{"compound": "B2 RuGa", "space_group": "Pm-3m, #221", "system": "under biaxial strain of +1.5% in the (001) plane", "method": "optB88-vdW", "volume [Å³/atom]": 14.3, "experimental value": "unstrained RuGa (Pm-3m): volume 13.64 Å³/atom (diffraction)"}
{"compound": "CaCoZn3", "space_group": "Pm-3m", "method": "SevenNet-l3i5 (machine-learned potential)", "lowest optical phonon at the zone centre (negative if imaginary) [cm⁻¹]": -65.04}